Q: What does HSE06 give for Sn<sub>3</sub>CoSc<sub>3</sub>Ge<sub>2</sub> (P-62m)?
A: The electronic density of states near the Fermi level (within about 0.2 eV) is 0.648 states/eV per atom.

Task: estimate the HSE03 result for Ga<sub>2</sub>Pt<sub>4</sub>CdMg (Cmmm).
Answer: electronic density of states near the Fermi level (within about 0.2 eV) 0.208 states/eV per atom

Q: What does r2SCAN+rVV10 give for MoCrO<sub>6</sub> (P4/mmm)?
A: The electronic density of states near the Fermi level (within about 0.2 eV) is 0.455 states/eV per atom.

Task: estimate the TPSS result for Bi<sub>2</sub>FeZr<sub>3</sub>Hf<sub>3</sub> (P-62m).
Answer: electronic density of states near the Fermi level (within about 0.2 eV) 0.976 states/eV per atom

Q: What does WC give for WNb (Cmme)?
A: The electronic density of states near the Fermi level (within about 0.2 eV) is 0.662 states/eV per atom and the mean Fermi velocity ⟨v<sub>F</sub>⟩ is 6.080 10⁵ m/s.

Task: estimate the r2SCAN result for Ru<sub>7</sub>Ti (Fm-3m) (using the TiCo<sub>7</sub> cell parameters).
Answer: electronic density of states near the Fermi level (within about 0.2 eV) 0.763 states/eV per atom

Q: What does HSE06 give for Al<sub>5</sub>P<sub>4</sub>As (R-3m)?
A: The electronic density of states near the Fermi level (within about 0.2 eV) is 0.201 states/eV per atom.

Q: What does HSE06 give for IrY<sub>5</sub>LaSe<sub>2</sub> (Amm2)?
A: The electronic density of states near the Fermi level (within about 0.2 eV) is 0.613 states/eV per atom.

Q: What does r2SCAN give for La2PdPtGe2N2 (P-4m2) (+1.6% uniaxial strain along [110], other dimensions held)?
A: The electronic density of states near the Fermi level (within about 0.2 eV) is 0.400 states/eV per atom, the strain energy per atom is 2.021 meV atom⁻¹ and the tension-positive uniaxial stress is 2.365 GPa.

Q: What does vdW-DF2 give for CrTi<sub>3</sub>CN (Amm2)?
A: The electronic density of states near the Fermi level (within about 0.2 eV) is 0.544 states/eV per atom, the degree of spin polarisation around E<sub>F</sub> is -11.47 % and the largest on-site spin moment is 0.395 μ_B.

Task: estimate the PBEsol result for PtBa<sub>4</sub>TeI<sub>2</sub> (P2/m).
Answer: electronic density of states near the Fermi level (within about 0.2 eV) 0.783 states/eV per atom

Task: estimate the HSE12 result for Ni<sub>3</sub>PdPt<sub>2</sub> (P3m1).
Answer: electronic density of states near the Fermi level (within about 0.2 eV) 0.293 states/eV per atom, degree of spin polarisation around E<sub>F</sub> -22.81 % and largest on-site spin moment 1.470 μ_B

Task: estimate the r2SCAN result for Al<sub>5</sub>Rh<sub>2</sub>Ti (Cm) (uniaxial strain ∥ [001]: +0.8%).
Answer: electronic density of states near the Fermi level (within about 0.2 eV) 0.481 states/eV per atom, strain energy per atom 0.495 meV atom⁻¹ and tension-positive uniaxial stress 1.284 GPa

Q: What does OFR2 give for nickel (Ni) (+1.5% biaxial strain parallel to (110))?
A: The electronic density of states near the Fermi level (within about 0.2 eV) is 1.502 states/eV per atom, the mean Fermi velocity ⟨v<sub>F</sub>⟩ is 2.992 10⁵ m/s, the degree of spin polarisation around E<sub>F</sub> is -78.24 %, the largest on-site spin moment is 0.684 μ_B, the strain energy per atom is 5.950 meV atom⁻¹ and the average in-plane stress (σ<sub>xx</sub> + σ<sub>yy</sub>)/2 (tensile > 0) is 6.278 GPa.
Experimentally, unstrained Ni (Fm-3m) has an ordered moment of 0.62 μB (for Ni, neutron scattering).

Task: estimate the WC result for Re<sub>5</sub>Si (Cmmm) (using the Re<sub>5</sub>Ga cell parameters).
Answer: electronic density of states near the Fermi level (within about 0.2 eV) 1.029 states/eV per atom

Q: What does r2SCAN+rVV10 give for PtCuMnMg (F-43m) (remark: not the ground state)?
A: The electronic density of states near the Fermi level (within about 0.2 eV) is 0.403 states/eV per atom, the mean Fermi velocity ⟨v<sub>F</sub>⟩ is 8.004 10⁵ m/s, the degree of spin polarisation around E<sub>F</sub> is -24.24 % and the largest on-site spin moment is 4.105 μ_B.

Task: estimate the PBEsol result for Ba5Cd (C2/m).
Answer: electronic density of states near the Fermi level (within about 0.2 eV) 1.290 states/eV per atom, G<sub>VRH</sub> 8.07 GPa, E<sub>VRH</sub> 19.36 GPa, polycrystalline Poisson's ratio ν (Hill average) 0.199, polycrystalline P-wave velocity 2.209 km s⁻¹ and aggregate shear-wave velocity V<sub>S</sub> 1.354 km s⁻¹

Q: What does LAK give for Cd<sub>3</sub>V (Pm-3m) (using the NbCd<sub>3</sub> cell parameters)?
A: The electronic density of states near the Fermi level (within about 0.2 eV) is 0.647 states/eV per atom, the mean Fermi velocity ⟨v<sub>F</sub>⟩ is 5.222 10⁵ m/s, the degree of spin polarisation around E<sub>F</sub> is 28.11 % and the largest on-site spin moment is 2.776 μ_B.

Q: What does r2SCAN+rVV10 give for discandium carbide (Sc<sub>2</sub>C) (P-3m1) (-2.25% biaxial strain parallel to (0001))?
A: The electronic density of states near the Fermi level (within about 0.2 eV) is 0.696 states/eV per atom, the mean Fermi velocity ⟨v<sub>F</sub>⟩ is 2.285 10⁵ m/s, the strain energy per atom is 15.30 meV atom⁻¹ and the average in-plane stress (σ<sub>xx</sub> + σ<sub>yy</sub>)/2 (tensile > 0) is -6.320 GPa.

Q: What does r2SCAN give for Cu<sub>2</sub>BaP<sub>2</sub> (P4/nmm) (+3% (001) biaxial strain, out-of-plane dimension fixed)?
A: The electronic density of states near the Fermi level (within about 0.2 eV) is 0.409 states/eV per atom and the average in-plane stress (σ<sub>xx</sub> + σ<sub>yy</sub>)/2 (tensile > 0) is 5.078 GPa.

Task: estimate the GW (G0W0@PBEsol) result for hcp platinum.
Answer: electronic density of states near the Fermi level (within about 0.2 eV) 1.790 states/eV per atom

Task: estimate the PBEsol result for PdCo<sub>2</sub>CrN (P4/mmm).
Answer: electronic density of states near the Fermi level (within about 0.2 eV) 1.135 states/eV per atom, degree of spin polarisation around E<sub>F</sub> 4.77 %, largest on-site spin moment 1.686 μ_B, magnetocrystalline anisotropy energy (positive for an easy axis) -0.051 meV atom⁻¹, MAE per unit volume (positive for easy-axis anisotropy) -0.761 MJ/m³ and μ<sub>orb</sub> of the most magnetic element 0.025 μ_B

Task: estimate the LDA result for tantalum tetrafluoride (TaF<sub>4</sub>) (I4/mmm).
Answer: electronic density of states near the Fermi level (within about 0.2 eV) 0.522 states/eV per atom, G<sub>VRH</sub> 48.30 GPa, E<sub>VRH</sub> 121.0 GPa, elastic stiffness constant C<sub>11</sub> 421.6 GPa, elastic stiffness constant C<sub>12</sub> 7.28 GPa and elastic stiffness constant C<sub>13</sub> 4.66 GPa

Task: estimate the PBEsol result for Na4CdZnSn2 (C2/m).
Answer: electronic density of states near the Fermi level (within about 0.2 eV) 0.199 states/eV per atom, G<sub>VRH</sub> 14.50 GPa, E<sub>VRH</sub> 35.49 GPa, polycrystalline Poisson's ratio ν (Hill average) 0.224, polycrystalline P-wave velocity 3.208 km s⁻¹ and aggregate shear-wave velocity V<sub>S</sub> 1.914 km s⁻¹